Calculated properties

AlCNi₃ in #221 by MACE-MPA-0 (machine-learned potential) (remark: without LO-TO splitting) => maximum zone-center phonon frequency (no LO-TO splitting) 534 cm-1
rock-salt cadmium(II) telluride, +1% biaxial strain in the (001) plane by DFT-LDA (remark: doubtful) => electronic DOS g(EF) 0.512 states/eV per atom
Na₂ZnTe₂ in #14 by DFT-LDA => formation energy per atom -0.68 eV atom⁻¹
CsLu2CAs in P4mm by HSE06@PBE => computed minimum direct energy gap 1.664 eV
Pt₂PdNiSi₄ in #6, +1.5% biaxial strain in the (001) plane by MACE-MPA-0 (machine-learned potential) => strain energy per atom 4.373 meV atom⁻¹, average of the two in-plane principal stresses (tension taken as positive) 3.169 GPa
monoclinic HfO2 in P21/c by GGA-PBE => volume 11.8 Å^3/atom [lab value: volume 11.53 Å³/atom (diffraction)]
lutetium(III) fluoride in #164, -3.6% uniaxial strain along [0001] by HSE06@PBE => computed minimum direct energy gap 10.05 eV
cubic perovskite rubidium trifluorozincate in #221, +1.5% biaxial strain in the (111) plane, other dimensions held by GW (G0W0@PBE) => computed minimum direct energy gap 7.639 eV
diantimony triselenide in #62, -1.5% uniaxial strain along [001], other dimensions held by HSE06@PBE => computed minimum direct energy gap 1.205 eV [lab value: unstrained Sb2Se3 (orthorhombic, Pnma): smallest direct gap 1.17 eV (298 K)]
MgZn3O4 in Pm by SCAN => computed minimum direct energy gap 1.658 eV [lab value: Mg0.25Zn0.75O (alloy, wurtzite, P63mc): band gap 3.8 eV (film, 300 K, optical absorption)]
HfZr₂N₃ in #164 by GGA-PBEsol => electronic DOS in a window of about ±0.2 eV centered on the Fermi energy 0.307 states/eV per atom
ErNbS₄ in #119 by MACE-MPA-0 (machine-learned potential) => formation energy per atom -1.18 eV atom⁻¹
CrNO₄ in #63 by r2SCAN meta-GGA => formation energy per atom -0.86 eV atom⁻¹
TaNbS4 in P-6m2, +0.8% biaxial strain in the (0001) plane by rev-vdW-DF2 => electronic DOS in a window of about ±0.2 eV centered on the Fermi energy 0.839 states/eV per atom, strain energy per atom 2.186 meV atom⁻¹, average of the two in-plane principal stresses (tension taken as positive) 2.095 GPa
Ta₂W₃CN₄ in #187, +2% biaxial strain in the (11-20) plane by PET-OMat-S (machine-learned potential) => strain energy per atom 17.10 meV atom⁻¹, average of the two in-plane principal stresses (tension taken as positive) 12.61 GPa
titanium(IV) oxide in #152, +1% uniaxial strain along [0001], other dimensions held by GGA-PBE (remark: doubtful) => hole effective mass (harmonic mean over directions) 1.702 m₀ [lab value: unstrained TiO2 (anatase, I41/amd): hole mass 0.8 m_e (298 K)]
Mg4GeSiO8 in P3m1, +2.25% biaxial strain in the (10-10) plane by WC => computed minimum direct energy gap 3.657 eV
ordered In₀.₇₅Ga₀.₂₅As in #160, +0.8% biaxial strain in the (0001) plane by GGA-PBEsol => strain energy per atom 1.262 meV atom⁻¹, average of the two in-plane principal stresses (tension taken as positive) 0.928 GPa
α-trilithium nitride, +2% biaxial strain in the (0001) plane, other dimensions held by GGA-PBE (remark: without LO-TO splitting) => maximum zone-center phonon frequency (no LO-TO splitting) 669 cm-1
LaSb2FeO6 in R3, at 5 GPa by GGA-PBEsol => change in cell volume -8.540 %
AlB₃P₄ in #25 by rev-vdW-DF2 => density ρ 2.200 g/cm^3, mean nearest-neighbor separation 1.903 angstrom, lattice parameter a 3.332 angstrom, unit-cell edge length b 6.943 angstrom, length of lattice vector c 11.96 angstrom, P-site bond distance averaged over the first neighbor shell 1.880 angstrom
L10 iron palladium by GGA-PBEsol => electronic DOS in a window of about ±0.2 eV centered on the Fermi energy 0.636 states/eV per atom, mean Fermi speed 4.729 10⁵ m/s, spin polarisation near the Fermi level -57.43 %, maximum site-projected spin moment 2.890 Bohr magnetons, structural energy difference relative to the P3m1 form -87.78 meV atom⁻¹ [lab value: ordered moment 3.01 μB (for Fe, extrapolated from room temperature to 0 K, by neutron diffraction)]
AlB₁₂C₂ in #166 by PET-OMAD-S (machine-learned potential) => formation energy per atom -0.05 eV atom⁻¹
TiTaC₂ in #59, +0.8% uniaxial strain along [100] by r2SCAN+SOC => electronic DOS in a window of about ±0.2 eV centered on the Fermi energy 0.285 states/eV per atom, strain energy per atom 1.150 meV atom⁻¹, uniaxial normal stress (compression negative) 4.222 GPa
GeSiO4 in P21 by RPBE+D3 => computed minimum direct energy gap 4.310 eV
germanium(IV) oxide in #5 by GGA-PBE => density ρ 2.880 g/cm^3, mean nearest-neighbor separation 1.763 angstrom, lattice parameter a 7.945 angstrom, unit-cell edge length b 12.77 angstrom, length of lattice vector c 5.210 angstrom, cell angle beta (conventional cell) 114.1 degrees [lab value: GeO2 (phase not stated): density 4.28 g/cm³]
wurtzite Si₀.₅Ge₀.₅, +2.4% biaxial strain in the (10-10) plane, other dimensions held by Tersoff (force field) (remark: without LO-TO splitting) => maximum zone-center phonon frequency (no LO-TO splitting) 427 cm-1 [lab value: Si0.5Ge0.5 (diamond-type random alloy, Fd-3m): highest zone-centre phonon 490 cm⁻¹ (film, 300 K, Raman scattering)]
RuCo in #166 by r2SCAN meta-GGA => magnetization M 0.00 μB/atom
In2GaNSb2 in P3m1 by HSE06 hybrid DFT => computed energy band gap 0.00 eV
ZrO2 in P42/nmc by rigid-ion Morse (force field) (remark: doubtful) => volume 11.0 Å^3/atom [lab value: volume 11.13 Å³/atom (diffraction)]
ordered SnSe₀.₅Te₀.₅ in #31 by DFT-LDA => computed minimum direct energy gap 0.674 eV
TiWRh2 in P4/mmm by CHGNet 0.3.0 (machine-learned potential) => volume 15.0 Å^3/atom